Computed values

| crystal | space group | case | measured | functional | calculated band gap [eV] |
|---|---|---|---|---|---|
| C₂H₇N₃Se₂ | P1̄, no. 2 | - | - | vdW-DF-cx | 1.02 |
| C₁₀H₄Br₂N₄S₄ | P2₁/c, no. 14 | at 4 GPa | - | SG4 | 1.21 |
| Ni₅CdP | P4/mmm, no. 123 | - | - | HSE | 0.00 |
| silicon disulfide | C2, no. 5 | - | - | TM | 3.12 |
| rubidium germanium chloride | Amm2, no. 38 | - | RbGeCl3 (P21/m): optical gap 3.9 eV (powder, UV-visible absorption edge) | LDA | 1.25 |
| TlIF₆ | R3̄m, no. 166 | on the lattice of CsIF6 | - | HSEsol | 4.82 |
| MnNi₁₂Ag₃ | P4/mmm, no. 123 | - | - | GGA-PBEsol | 0.00 |
| Mg₂HfGeO₆ | R3, no. 146 | +1.2% uniaxial strain along [0001] | - | WC | 3.98 |
| Mg₃Hg₂S₅ | I4̄m2, no. 119 | on the lattice of Mg3Hg2Se5 | - | HSE | 1.60 |
| MnWP₂ | P6₃/mmc, no. 194 | - | - | HSE03 | 0.00 |
| UNi₄Al | F4̄3m, no. 216 | +3% biaxial strain in the (001) plane, other dimensions held | - | BEEF-vdW | 0.00 |
| LaAu₄Ga₃ | P4/mmm, no. 123 | - | - | GGA-PBEsol | 0.00 |
| strontium pyrotantalate | Cmc2₁, no. 36 | +3% biaxial strain in the (001) plane, other dimensions held | unstrained Sr2Ta2O7 (Cmcm): band gap 4.6 eV | HSE | 4.26 |
| CaFeAs₂O₆ | R3, no. 146 | - | - | HSE | 1.40 |
| SnVF₅ | Immm, no. 71 | no spin | - | GGA-PBEsol | 0.00 |
| Ag₂I₄BrCl | Pm, no. 6 | - | - | BEEF-vdW | 1.34 |
| C6N4 | P21/c | -0.8% biaxial strain in the (010) plane | - | HSE06+D3(BJ) | 2.97 |
| Mo₃Cr₂ | P4/mmm, no. 123 | - | - | WC | 0.00 |
| CoFe2Se4 | C2/m | - | - | PBEsol+SOC | 0.00 |
| LaY₂O₄I | P4/mmm, no. 123 | - | - | GW (G0W0@r2SCAN) | 3.21 |
| K₂LiAs | Cmcm, no. 63 | - | - | GGA-PBEsol | 0.71 |
| Zr₄Co₃NiSi₄ | I4̄2m, no. 121 | +1.5% biaxial strain in the (001) plane, other dimensions held | - | GGA-PBEsol | 0.00 |
| In₆Ag₂Ga | P3̄m1, no. 164 | - | - | r²SCAN | 0.00 |
| Hf₃Br₂Cl₄ | P3m1, no. 156 | -1.5% biaxial strain in the (0001) plane | - | TASK | 1.03 |
| seleninyl fluoride | Pca2₁, no. 29 | - | - | HSE06+D3 | 5.62 |
| Cd₃ZnS₂Se₂ | P3m1, no. 156 | - | - | HSE06@PBE | 1.52 |
| InGaAs2 | P3m1 | +2.4% biaxial strain in the (10-10) plane, other dimensions held | Ga0.5In0.5As (alloy): band gap 0.8 eV (polycrystal, 100 K, direct, n = 5e16 to 2.5e18 cm-3, photoconductivity) | OFR2 | 0.00 |
| phosphorus trifluoride | Ama2, no. 40 | - | - | evGW0@PBEsol | 10.38 |
| kesterite CZTSe | - | - | band gap 1.05 eV (single crystal, electrolyte electroreflectance) | HSEsol | 0.71 |
| Ru₄Pd₄Ni | I4/mmm, no. 139 | +2% uniaxial strain along [001] | - | r²SCAN | 0.00 |
| TaNi₇ | P6̄m2, no. 187 | - | - | mBEEF | 0.00 |
| InCrBF₆ | P1, no. 1 | spins parallel | - | revPBE0 | 4.54 |